In2Te3 (Imm2); HSE; V/N 37.4 A^3/atom; vs lab value: In2Te3 (F-43m): volume 35.18 Å³/atom (diffraction)